DFT results

According to SCAN0, gallium(III) arsenide in P42/mnm, No. 136 has a computed bandgap energy of 2.10 eV. In experiments on GaAs (zincblende, F-43m), the band gap is 1.42 eV (300 K, spectroscopic ellipsometry).
At the WC level, Au2SnGeBr6 in R-3 (remark: doubtful: it includes the strain energy of another functional's geometry) shows an enthalpy of formation of -0.40 eV/atom.